Simulation summary

Formula; Symmetry; System; Theory; Calculated min. direct gap [eV]; observed
LaYAl2O6; No. 6; -; PBE; 2.348; -
RbBiO2; C2/c; -; HSE06@PBE; 3.206; -
Tl2YAuCl6; No. 225; -; PBE0@PBE; 4.538; -
HfZnO3; No. 155; +0.75% axial strain in the [0001] direction; HSE06; 5.422; -
Mg3SeTe2; C222; -; PBEsol; 1.068; -
cubic SrTiO3; Pm-3m; -; LAK; 2.784; smallest direct gap 3.74 eV (photoelectrolysis quantum efficiency)
ordered Si0.625Ge0.375; No. 215; biaxially strained by -2% in the (110) plane; PBE; 0.260; -
MoS2; -; nanosheet, -1.5% uniaxial strain along the shortest lattice vector; PBEsol; 1.905; -
La2ScAlO6; No. 148; +1.6% (0001) biaxial strain, out-of-plane dimension fixed; HSEsol; 6.096; -
ordered Sn0.4Si0.6C; No. 8; +2.4% axial strain in the [010] direction; PW91; 1.784; -
BN; No. 187; pressurized to 2 GPa; HSE06@PBE; 5.758; BN (hexagonal (layered), P63/mmc): smallest direct gap 6.42 eV (film, 300 K, photocurrent excitation spectroscopy)
ZrTiSnSe6; -; nanosheet; HSE06; 1.190; -
Cs5AuSb2; No. 166; -; HSE06@PBE; 1.740; -
InGaSe2; P-6m2; -; PBEsol; 0.396; -
ScNbP2Br2; No. 6; -; GW (G0W0@PBE); 1.362; -
W2SSeTe2; No. 156; pressurized to 1 GPa; rev-vdW-DF2; 1.145; -
alpha-GaAsO4; -; biaxially strained by +0.8% in the (10-10) plane; HSE06@PBE; 5.180; -
Hf2GeSiO8; I-4m2; +4.5% shear strain between [110] and [001]; HSE06@PBE; 6.737; -
GaAlN2; P3m1; +1% uniaxial strain along [11-20]; WC; 2.805; -
In3GaAl4O12; R3; at 20 GPa; HSE06; 4.920; -
SiGe; Imm2; -; HSE06; 1.121; -
ordered Ga0.5Al0.5Sb; No. 115; biaxially strained by -2% in the (001) plane; RPBE; 0.418; -
ordered Sc0.5Al0.5N; No. 123; -; HSE06; 1.819; -
Janus SnSSe; P3m1; -; LDA; 1.016; -